{"compound": "orthorhombic HfPtSi₂", "space_group": "Pmn2₁", "method": "GGA-PBE", "cell length a [Å]": 4.106, "unit cell dimension b [Å]": 5.770, "lattice parameter c [Å]": 5.293, "crystal density [g/cm3]": 11.38, "mean nearest-neighbour distance [Å]": 2.596, "shortest Si–neighbor distance in the first coordination shell [Å]": 2.540}
{"compound": "NaCl-type NaI", "system": "external pressure of 3 GPa", "method": "SevenNet-0 (machine-learned potential)", "V/N [Å^3/atom]": 29.7, "lab value": "NaI (Fm-3m) at ambient pressure: volume 33.90 Å³/atom (diffraction)"}
{"compound": "tetragonal MgZnSe₂", "space_group": "P4/mmm", "method": "PBE0", "remark": "doubtful: it includes the strain energy of another functional's geometry", "energy relative to the ordered R3̄m structure [meV/atom]": -1.378}
{"compound": "orthorhombic In₃PAs₂", "space_group": "C222₁", "method": "r²SCAN", "V/N [Å^3/atom]": 27.5}